## monoclinic arsenic triselenide in C2/m
PBE+D3(BJ) results
B_0: 34 GPa
measured: As2Se3 (amorphous): bulk modulus 14.37 GPa (298 K, adiabatic)

## monoclinic Ti3IrSi4 in Pm
MACE-MPA-0 (machine-learned potential) results
B_0: 142 GPa

## tetragonal Pb3C2Ge in I-4m2
DFT-LDA results
B_0: 77 GPa

## rhombohedral HfSi5N8 in R-3m
GGA-PBE results
B_0: 249 GPa

## CuAu-ordered In0.5Ga0.5Sb
PBE+D3 results
B_0: 45 GPa

## cubic indium in Fm-3m
GGA-PBE results
B_0: 36 GPa
measured: In (I4/mmm): bulk modulus 41.9 GPa

## monoclinic Zn2GaSc3O8 in Cm
SevenNet-l3i5 (machine-learned potential) results
B_0: 153 GPa

## orthorhombic SnPtS3Se in Ima2
SevenNet-0 (machine-learned potential) results
B_0: 26 GPa

## hexagonal ordered Ta0.5Nb0.5N in P-6m2
PET-MAD-S 1.6 (machine-learned potential) results
B_0: 258 GPa

## ScInN2 in P-3m1
PET-OMat-S (machine-learned potential) results
B_0: 177 GPa

## Ca2TiGeO6 in P4/mmm
CHGNet 0.3.0 (machine-learned potential) results
B_0: 186 GPa

## cubic ordered Ba0.5Sr0.5HfO3 in Fm-3m
MACE-MPA-0+D3(BJ) (machine-learned potential) results
B_0: 168 GPa

## cubic CoTi in Pm-3m
GGA-PBEsol results
remark: not the ground state
B_0: 177 GPa
measured: bulk modulus 154 GPa

## cubic barium in Im-3m
GGA-PBE results
B_0: 9 GPa
measured: bulk modulus 9.6 GPa (bcc)

## PtMg2 in Fm-3m
GGA-PBE results
B_0: 69 GPa

## monoclinic In4B2As3Sb3 in C2
MACE-MPA-0 (machine-learned potential) results
B_0: 53 GPa

## rhombohedral BiSbSe3 in R3m
PET-OMAD-S+D3(BJ) (machine-learned potential) results
B_0: 49 GPa

## cubic tin in Pm-3m
RPBE+D3 results
B_0: 49 GPa
measured: Sn (I41/amd): bulk modulus 52 GPa (commercial purity)

## hexagonal KSr2AsBr2 in P-6m2
GGA-PBEsol results
B_0: 25 GPa

## rhombohedral ordered Mg0.5Zn0.5GeO3 in R3
r²SCAN results
B_0: 189 GPa

## Ta2NbN3 in Pmc21
PET-OMat-S (machine-learned potential) results
B_0: 300 GPa

## rock-salt ZrN in Fm-3m
r²SCAN results
B_0: 265 GPa
measured: bulk modulus 248 GPa

## hexagonal CoCu in P-6m2
PET-OMat-S (machine-learned potential) results
B_0: 171 GPa

## cubic lead titanate in Pm-3m, at 5 GPa
GGA-PBE results
B_0: 194 GPa
measured: PbTiO3 (tetragonal perovskite, P4mm) at ambient pressure: bulk modulus 85.7 GPa (X-ray diffraction)